PBE run on hexagonal WO3 (space group P6/mmm), neutral O-site vacancy (V_O) (site 2 of 2), 24-site supercell finished: computed widest gap near the Fermi level = 0.879 eV, computed gap between filled and empty levels = 0.000 eV [measured: WO3 (hexagonal, P6/mmm): band gap 2.74 eV (nanostructure, UV-vis diffuse reflectance)]
BLYP run on HfZrSn2N4Cl4, sheet finished: electron affinity = 5.66 eV
r2SCAN run on ZrN (space group P6_3/mmc), (10-10) slab, 11.0 Å thick finished: density of states within about 0.2 eV of the Fermi level = 0.332 states/eV per atom
LDA run on RuIr5 (space group C2/m), (010) surface, 8.1 Å film finished: mean distance to the nearest neighbour = 2.581 Å, distance between the film's outermost nuclei = 6.479 Å, shortest distance between two atoms = 2.558 Å
PBE run on L10 NiFe (space group P4/mmm) finished: magnetic moment = 1.61 μB/atom [measured: Fe0.5Ni0.5 (alloy, Fm-3m): saturation moment per atom 1.56 μB (single crystal, 300 K, disordered, volume magnetization)]
optB88-vdW run on HfSi, (100)-oriented slab, thickness ≈ 14 Å finished: density of states within about 0.2 eV of the Fermi level = 0.607 states/eV per atom
PBEsol run on NaCrSe2 (space group R-3m), Pt substituting for Cr, 25% Pt finished: lattice constant a = 3.739 Å, lattice constant c = 20.24 Å, mean distance from the doped site to its 6 nearest neighbours = 2.556 Å, change in volume per atom = 1.160 %
LDA run on Ge2Si (space group P3m1), neutral Si-site vacancy (V_Si) (site 1 of 2), 24-site supercell finished: computed gap between filled and empty levels = 0.000 eV
revPBE run on gamma-Si3N4, neutral N-site vacancy (V_N), 28-site supercell finished: computed gap between filled and empty levels = 0.000 eV
LDA run on ordered Ge0.5Si0.5N (space group I-42d) finished: formation energy = -0.49 eV/atom
LDA run on ZrSnTe (space group P4/nmm), neutral Sn vacancy, 24-atom cell (remark: doubtful) finished: density of states within about 0.4 eV of the Fermi level = 0.375 states/eV per atom
PBE run on Zr2TaNb5N5 (space group Pmm2), Sb substituting for Nb (site 4 of 5), 1 in 10 finished: density of states within about 0.4 eV of the Fermi level = 0.506 states/eV per atom
PBE run on ordered Hf0.5Ti0.5GeSi (space group F222), (110) slab, 4.3 Å thick (remark: doubtful: it includes the strain energy of another functional's geometry) finished: surface energy = 1.24 J/m2
PBE run on Sn3Ge4Si2C (space group Cm) finished: mean distance from Si to its 4 nearest neighbours = 2.549 Å, mean distance from C to its 4 nearest neighbours = 2.201 Å
PBEsol+D3(BJ) run on ordered In0.2Ga0.6Al0.2As (space group Cm), neutral Ga-site vacancy (V_Ga) (site 3 of 3), 30-site supercell (remark: doubtful: the moment doesn't fit the electron count, so bands are partly filled on this k-mesh) finished: net spin moment of the cell = 0.848 μB, largest spin moment on one atom = 0.087 μB
PET-MAD-S 1.6+D3(BJ) (machine-learned potential) run on GaS (space group R-3m), neutral F at an interstitial site (F_i), biaxially strained by +2.4% in the (0001) plane, supercell of 64 atoms, sulfur-rich finished: formation energy = -3.06 eV